DFT results

According to PET-MAD-S 1.6+D3(BJ) (machine-learned potential), urea phase IV (CH₄N₂O) (at 1 GPa) (remark: without LO-TO splitting) has an ω_max(Γ) of 3605 1/cm.
At the DFT-PBEsol level, hexagonal AgSn (No. 194) shows a formation energy per atom of -0.01 eV/atom.
At the rVV10 level, Fe2CrCSn (P4/mmm) (+1% biaxial strain in the (001) plane) shows a magnetic moment of 0.78 μ_B/atom.
According to DFT-PBEsol, tetragonal Ag₂CuFeO₈P₂ (No. 81) (+1.5% uniaxial strain along [001]) has a magnetic moment of 0.36 μ_B/atom.
At the TASK level, orthorhombic Be₂Cd₃Te₅ (No. 44) shows a directional harmonic mean hole mass ⟨1/m_h*⟩⁻¹ of 0.325 m_0.
According to DFT-PBEsol, tetragonal CdPd₂Pt₅ (No. 139) has a N(E) within ~0.2 eV of E_F of 1.190 states/eV per atom.
At the PET-OMat-S (machine-learned potential) level, orthorhombic Cd₃HgS₄ (No. 25) shows a volume per atom of 26.3 Å3/atom.
According to DFT-PBEsol, monoclinic Cl₂HgSSb₂Se (No. 8) has a volume per atom of 26.8 Å3/atom.
According to PET-MAD-S 1.6 (machine-learned potential), K2SrTa2O7 (I4/mmm) (-3% uniaxial strain along [110], other dimensions held) has a strain energy of 10.32 meV atom⁻¹ and an applied uniaxial stress (σ > 0 for tension) of -7.881 GPa.
At the DFT-PBEsol level, dolomite CaMgC2O6 (R-3) (-0.8% uniaxial strain along [11-20]) shows a volume per atom of 10.6 Å3/atom. As measured, unstrained CaMgC2O6 (R-3) has a volume of 10.67 Å³/atom (diffraction).
According to MACE-MPA-0 (machine-learned potential), ZrRu3Ge2Si2 (Pm) (remark: without LO-TO splitting) has an ω_max(Γ) of 331 1/cm.
According to PET-OMat-S (machine-learned potential), Ti2PSb (P63/mmc) (+2% uniaxial strain along [11-20]) has a volume per atom of 18.3 Å3/atom.
According to mBEEF, orthorhombic Hf₃Pt₆Ti (No. 38) (+1% biaxial strain in the (001) plane) has a N(E) within ~0.2 eV of E_F of 0.473 states/eV per atom.
According to DFT-PBEsol, monoclinic Hf₃O₁₈Y₄Zr₃ (No. 8) has a directional harmonic mean hole mass ⟨1/m_h*⟩⁻¹ of 1.278 m_0.
According to DFT-HSE06, BaBiO3 (Pm-3m) (at 6 GPa) (remark: doubtful: the cells may differ in a second way, such as a distortion that only some of them made, so their differences needn't come from the stated change) has a N(E) within ~0.4 eV of E_F of 0.118 states/eV per atom.
At the r2SCAN+D3(BJ) level, orthorhombic Ba₃S (No. 67) shows a volume per atom of 43.8 Å3/atom.
According to LAK, orthorhombic AsMg₂N₃ (No. 36) has an energy at which optical absorption first reaches 10 per micrometre of 5.011 eV, a reflectivity R(λ = 589 nm) of 12.54 %, a refractive index at a wavelength of 589 nm of 2.096, an optical extinction coefficient at a wavelength of 589 nm of 0.000, a refractive index at a wavelength of 193 nm of 2.519 and an optical extinction coefficient at a wavelength of 193 nm of 0.778.
According to MACE-MPA-0 (machine-learned potential), rhombohedral Cd₇SSe₄Te₂ (No. 166) has a volume per atom of 24.7 Å3/atom.
According to PBEsol+D3(BJ)-ATM, hexagonal GaUZn (No. 194) has a volume per atom of 17.0 Å3/atom.
At the rVV10 level, C2H2N4O12 (P21/c) (-1.2% biaxial strain in the (010) plane) shows a theoretical direct gap E_g,dir of 3.699 eV.
At the SCAN+rVV10 level, GaSCl (Amm2) (+1.5% biaxial strain in the (001) plane) shows a volume per atom of 26.0 Å3/atom.
At the DFT-HSE06 level, triclinic Ag₄Se₂Te (No. 1) (+2% uniaxial strain along [100]) (remark: doubtful) shows a theoretical band gap of 0.70 eV.
At the DFT (LDA) level, orthorhombic Co₅Fe₃ (No. 65) shows a bulk modulus B_0 of 255 GPa.
At the PET-MAD-S 1.6+D3(BJ) (machine-learned potential) level, orthorhombic zirconium pentatelluride (No. 63) (+1.5% uniaxial strain along [001]) shows a strain energy of 1.241 meV atom⁻¹ and an applied uniaxial stress (σ > 0 for tension) of 0.781 GPa.
At the DFT-PBEsol level, trigonal BaO₆RhSc (No. 163) (-2% biaxial strain in the (0001) plane) shows a magnetic moment of 0.10 μ_B/atom.
According to rVV10, C5H8Te3 (C2/c) has a theoretical band gap of 0.80 eV.
According to DFT-HSE06, ZnO (R3m) has a volume per atom of 12.0 Å3/atom. In experiments on ZnO (P63mc), the volume is 11.80 Å³/atom (diffraction).
According to DFT-r2SCAN, trigonal Cu₂P₂Sn (No. 164) has a formation energy per atom of 0.00 eV/atom.
At the DFT-HSE06 level, NbNi2Si (Fm-3m) shows a formation energy per atom of -0.43 eV/atom.
At the MACE-MPA-0 (machine-learned potential) level, trigonal Al₂Hf₆O (No. 164) (remark: without LO-TO splitting) shows an ω_max(Γ) of 379 1/cm.
At the DFT-PBEsol level, Nb4W2Ta3 (P-3m1) (on the lattice of Nb4W2Mo3) shows a theoretical band gap of 0.00 eV.
At the DFT-HSE06 level, NpS (Fm-3m) (remark: doubtful: the cells may be in different spin or electronic states, so their differences needn't come from the stated change) shows a N(E) within ~0.2 eV of E_F of 0.937 states/eV per atom, a degree of spin polarisation around E_F of 51.32 % and a maximum spin magnetic moment on a single atom of 3.490 μ_B. In the lab, it shows an ordered moment of 0.9 μB (for Np).